DFT results

Q: What does r²SCAN give for WCoRu3 [Cm] (-0.5% uniaxial strain along [001])?
A: The electronic density of states near the Fermi level (within about 0.2 eV) is 0.939 states/eV per atom, the total energy per atom referenced to zero strain is 0.335 meV/atom and the σ (uniaxial, tension positive) is -1.502 GPa.

Task: estimate the PBEsol result for Ti2Nb2MoNi [P4mm] (-1.5% biaxial strain in the (110) plane).
Answer: atomic volume 15.3 Å³ per atom

Q: What does r²SCAN give for Cu3AsS3Se [Ama2]?
A: The E_f is -0.27 eV/atom.

Q: What does LDA give for tetragonal SrNi₂Ga₂ [I4/mmm] (remark: doubtful: it includes the strain energy of another functional's geometry)?
A: The E_f is -0.41 eV/atom.

Q: What does PBEsol give for cubic Ca₆HfS₈ [Fm-3m] (under uniaxial strain of -1.5% in the [111] direction)?
A: The atomic volume is 23.2 Å³ per atom.

Task: estimate the HSE06 result for cubic MgZn₃S₄ [P-43m].
Answer: atomic volume 20.6 Å³ per atom

Task: estimate the r²SCAN result for tetragonal Sr₂InBi₅ [I4/mmm] (initial space group I4/mmm).
Answer: unit cell dimension a 7.142 Å, lattice constant c 9.991 Å, crystal density 8.699 g/cm3, mean nearest-neighbour distance 3.552 Å and minimum nearest-neighbour distance for Bi 3.552 Å

Task: estimate the WC result for tetragonal Y₃CoZn₂ [P4/mmm].
Answer: magnetization M 0.07 μ_B/atom

Task: estimate the PBEsol result for calcite-type InBO₃ (under uniaxial strain of -2% in the [1-100] direction).
Answer: atomic volume 10.4 Å³ per atom
When unstrained InBO3 (R-3c) is measured, the volume is 10.36 Å³/atom (296 K, diffraction).

Q: What does PET-OMat-S (machine-learned potential) give for Pb2H3Cl [P-3m1]?
A: The E_f is 0.00 eV/atom.

Task: estimate the r²SCAN result for rhombohedral Fe₃Ni₅ [R-3m].
Answer: unit cell dimension a 2.498 Å, lattice constant c 48.97 Å, crystal density 8.679 g/cm3, mean nearest-neighbour distance 2.492 Å, smallest first-neighbour distance of iron 2.490 Å and maximum first-shell bond length around iron 2.513 Å

Task: estimate the LDA result for tetragonal NbIrGa₅ [P4/mmm].
Answer: electronic density of states near the Fermi level (within about 0.2 eV) 0.476 states/eV per atom

Task: estimate the rVV10 result for monoclinic SnReS₄ [C2/m] (fixed SnReSe₄ cell).
Answer: electronic density of states near the Fermi level (within about 0.2 eV) 0.612 states/eV per atom, spin polarization near EF 45.23 % and largest on-site spin moment 0.756 Bohr magnetons

Q: What does MACE-MPA-0 (machine-learned potential) give for rhombohedral Mn₄GaGe₃ [R3]?
A: The atomic volume is 13.7 Å³ per atom.

Task: estimate the r²SCAN+rVV10 result for rhombohedral HfNbMoS₆ [R3] (remark: not the ground state).
Answer: magnetization M 0.31 μ_B/atom

Task: estimate the optPBE-vdW result for BaAl2O4 [P6322] (+2.4% biaxial strain in the (0001) plane).
Answer: theoretical minimum direct band gap 3.846 eV
Measurements on BaAl2O4 (P63) find an optical gap of 6.5 eV (roughly, at 10 K, by ultraviolet excitation spectroscopy, on a powder).

Task: estimate the HSE06 result for monoclinic CsTaBr₆ [C2/m].
Answer: mean first-shell distance ⟨R⟩ for the Br site 2.513 Å

Q: What does HSE06 give for orthorhombic Ga₄AlInN₆ [Cmmm] (under uniaxial strain of -0.8% in the [001] direction) (remark: without LO-TO splitting)?
A: The top zone-centre optical mode is 732 cm^-1.

Q: What does PET-OMat-S (machine-learned potential) give for tetragonal Na₂NiH₄ [I4/mmm]?
A: The bulk modulus is 40 GPa.

Task: estimate the EAM (force field) result for orthorhombic Fe₅Co₂Ni [Cmm2] (under uniaxial strain of -2% in the [100] direction).
Answer: total energy per atom referenced to zero strain 1.054 meV/atom and σ (uniaxial, tension positive) -1.443 GPa

Task: estimate the PBEsol result for Fe2Pd12ZnHg [I4/mmm] (spins ferromagnetic).
Answer: atomic volume 14.5 Å³ per atom

Q: What does PBEsol give for orthorhombic K₂O [Pnma]?
A: The lowest optical-branch frequency at the BZ center (negative for an imaginary mode) is 61.85 cm^-1, the photon energy at which the absorption coefficient reaches 10 μm⁻¹ is 3.673 eV, the R(589 nm) is 11.05 %, the refractive index n (λ = 589 nm) is 1.996, the Im(ñ) at 589 nm is 0.000 and the refractive index n (λ = 193 nm) is 1.416.

Q: What does MACE-MPA-0 (machine-learned potential) give for rhombohedral Co₄PtRh₃ [R3m]?
A: The G_VRH is 110.7 GPa, the E_VRH is 286.2 GPa, the elastic modulus C11 is 424.1 GPa, the elastic modulus C12 is 160.3 GPa, the elastic modulus C13 is 131.1 GPa and the elastic modulus C33 is 382.9 GPa.

Q: What does r²SCAN+D3(BJ) give for SnRe2S5Te [P3m1]?
A: The crystal density is 6.998 g/cm3, the mean nearest-neighbour distance is 2.489 Å, the unit cell dimension a is 3.428 Å, the lattice constant c is 18.16 Å and the ⟨d⟩ from the Re site to its 6 NNs is 2.480 Å.

Q: What does LDA give for KGaOSe [Pmm2]?
A: The E_f is -1.31 eV/atom.

Task: estimate the PBEsol+DMFT result for cubic MnRhCoSi [F-43m] ((001) plane strained biaxially by -3%, remaining dimensions unchanged).
Answer: max. long-lived d moment (PM state) 3.464 Bohr magnetons and largest instantaneous d-shell moment m_inst 3.633 Bohr magnetons

Task: estimate the r²SCAN+D3(BJ) result for β-PbO [Pbcm] (under uniaxial strain of -1.6% in the [001] direction).
Answer: electron effective mass 0.35 m_0

Q: What does PET-OMAD-S (machine-learned potential) give for triclinic Zn₂SnPbAs₂Sb₂ [P1]?
A: The atomic volume is 28.5 Å³ per atom.

Q: What does rev-vdW-DF2 give for rhombohedral Co₂SSe₂ [R-3m]?
A: The electronic density of states near the Fermi level (within about 0.2 eV) is 0.727 states/eV per atom.

Task: estimate the HSE06 result for tetragonal K₂NaLaF₆ [P4/mcc].
Answer: atomic volume 18.4 Å³ per atom

Task: estimate the LDA (VWN) result for LuOH [F-43m].
Answer: electron effective mass 0.56 m_0

Task: estimate the r²SCAN result for monoclinic Fe₃Co₃Pt₂Ni₂ [Pm] (remark: doubtful: it includes the strain energy of another functional's geometry).
Answer: E_f -0.13 eV/atom